{"compound": "wurtzite ZnS", "space_group": "P63mc, hexagonal", "system": "+2.25% [1-100] uniaxial strain", "method": "r²SCAN", "mean κ_lat (T = 300 K) [W/(m K)]": 31.38, "phonon thermal conductivity perpendicular to the c-axis at 300 K [W/(m K)]": 31.23, "lattice thermal conductivity parallel to c (300 K) [W/(m K)]": 31.66, "κl,avg (300 K, no isotope scattering) [W/(m K)]": 34.07, "lab value": "unstrained ZnS (F-43m): thermal conductivity = 27 W/(m K) (m-ZnS grade); unstrained ZnS (sphalerite, F-43m): thermal conductivity = 26.6 W/(m K) (single crystal, 273 K); unstrained ZnS (wurtzite, P63mc): thermal conductivity = 27 W/(m K) (in the basal plane)"}
{"compound": "Zn4AuCu3", "space_group": "P4/mmm, tetragonal", "method": "MS-B86bl", "DOS within ~0.2 eV of EF [states/eV per atom]": 0.249}
{"compound": "PdSb2", "space_group": "Pnnm, orthorhombic", "method": "HSE06", "DOS within ~0.2 eV of EF [states/eV per atom]": 0.319}
{"compound": "SrZr2Pt2", "space_group": "I4/mmm", "method": "HSE06", "DOS within ~0.2 eV of EF [states/eV per atom]": 0.448}
{"compound": "SnIn2Te5", "space_group": "P1, triclinic", "method": "HSE06", "remark": "doubtful: it includes the strain energy of another functional's geometry", "E_form [eV/atom]": -0.26}
{"compound": "SnGa2Ni2", "space_group": "P-3m1, trigonal", "system": "-3% (0001) biaxial strain", "method": "HSE06", "calculated band-gap energy [eV]": 0.00}
{"compound": "ordered Sn0.6Si0.4", "space_group": "Imm2, orthorhombic", "system": "-0.5% [010] uniaxial strain", "method": "SevenNet-l3i5 (machine-learned potential)", "remark": "without LO-TO splitting", "highest Γ-point phonon frequency [cm-1]": 403}
{"compound": "ordered Cd0.6Mg0.4S0.8Te0.2", "space_group": "R3m, rhombohedral", "method": "PET-MAD-S 1.6 (machine-learned potential)", "V/N [Å3/atom]": 26.2}
{"compound": "YRh2PtB", "space_group": "P4/mmm", "method": "HSE06", "V/N [Å3/atom]": 14.8}
{"compound": "GaTeCl", "space_group": "P21/m", "method": "r²SCAN+D3(BJ)-ATM+SOC", "V/N [Å3/atom]": 30.3, "lab value": "GaTeCl (Pnnm): volume = 28.80 Å³/atom (diffraction)"}
{"compound": "CoTi5", "space_group": "Cmmm, orthorhombic", "method": "HSE06", "lowest zone-centre optic mode frequency (negative when imaginary) [cm-1]": 68.88}
{"compound": "pyrochlore In2Ge2O7", "method": "r²SCAN", "E_form [eV/atom]": -1.84}
{"compound": "ordered Cd0.5Zn0.5S0.5Se0.5", "space_group": "P3m1, trigonal", "system": "-1.6% (0001) biaxial strain", "method": "HSE06", "lattice parameter a [Å]": 4.027, "c-axis lattice parameter [Å]": 20.36, "mass density [g/cc]": 5.032, "nearest-neighbor distance averaged over all atoms [Å]": 2.441, "shortest Cd–neighbor distance in the first coordination shell [Å]": 2.512, "longest Cd–neighbour distance in the first coordination sphere [Å]": 2.647}
{"compound": "ordered Ba0.25Sr0.75Te", "space_group": "P4/mmm, tetragonal", "method": "MACE-MPA-0 (machine-learned potential)", "lowest zone-centre optic mode frequency (negative when imaginary) [cm-1]": 33.98}
{"compound": "ordered Y2Se2.5S0.5", "space_group": "P-1, triclinic", "method": "PET-MAD-S 1.6 (machine-learned potential)", "V/N [Å3/atom]": 28.1}
{"compound": "Al4AsS3", "space_group": "I4/mmm, tetragonal", "system": "+1.2% [001] uniaxial strain", "method": "GGA-PBEsol", "remark": "without LO-TO splitting", "highest Γ-point phonon frequency [cm-1]": 297}